Calculated properties

CsAsF6 (R-3) by DFT (LDA) -> computed lowest direct band-gap energy E_dir 5.603 eV
HfSnO4(100) slab (Cmmm, #65), t_film = 6.7 Å by HSE06@PBE -> computed lowest direct band-gap energy E_dir 3.602 eV
orthorhombic KO4Cl(001) slab, t_film = 3.7 Å by PBE+D3 -> computed lowest direct band-gap energy E_dir 5.388 eV [measured: bulk KO4Cl (Pnma): band gap = 6.0 eV (approximate value)]
Al3BAs4 (R3m), (11-20) surface, 3.8 Å film by DFT-PBE -> computed lowest direct band-gap energy E_dir 1.706 eV
rock-salt RbCl by HSE06@PBE -> computed lowest direct band-gap energy E_dir 6.333 eV [measured: band gap = 8.2 eV (rocksalt, 80 K, direct, Γ15(3/2)-Γ1 interband threshold, optical absorption)]
α-PbO, ultrathin sheet, 5 ML by rev-vdW-DF2 -> computed lowest direct band-gap energy E_dir 1.964 eV [measured: bulk PbO (P4/nmm): smallest direct gap = 2.84 eV (300 K, optical absorption)]
WMoSe4 (C2/m, #12) by r²SCAN+D3(BJ) -> computed lowest direct band-gap energy E_dir 1.445 eV [measured: WMoSe4 (alloy, P63/mmc): smallest direct gap = 1.56 eV (optical absorption at room temperature)]
α-quartz GeO2 (P3121), (0001) surface, 5.8 Å film by r²SCAN+rVV10 -> computed lowest direct band-gap energy E_dir 2.326 eV [measured: bulk GeO2 (hexagonal, quartz type, P3121): band gap = 6.6 eV]
InAlSb2(110) slab (I-42d, #122), t_film = 4.5 Å by DFT-PBEsol -> computed lowest direct band-gap energy E_dir 1.344 eV
CdMgSSe(11-20) slab (P3m1, #156), t_film = 8.3 Å by HSE06@PBE -> computed lowest direct band-gap energy E_dir 3.257 eV
LiScO2(001) slab (P41212, #92), t_film = 9.9 Å by DFT-PBEsol -> computed lowest direct band-gap energy E_dir 3.513 eV
GeSi3 (P2/m), (001) surface, 13.4 Å film, hydrogen-capped by PBE0@PBE -> computed lowest direct band-gap energy E_dir 1.965 eV
MgZnO2(010) slab (Pmc21, #26), t_film = 22.4 Å by DFT-PBEsol -> computed lowest direct band-gap energy E_dir 1.613 eV [measured: MgZnO2 (alloy, P63mc): band gap = 4.5 eV (film)]
In2Te5 (Cmc21) by HSE06@PBE -> computed lowest direct band-gap energy E_dir 1.274 eV
HfZrSe4 (C2/m), sheet, 2 layers by DFT-HSE06 -> computed lowest direct band-gap energy E_dir 0.985 eV
tetragonal GeS2(110) slab (I-42d, #122), t_film = 9.8 Å by RPBE -> computed lowest direct band-gap energy E_dir 2.075 eV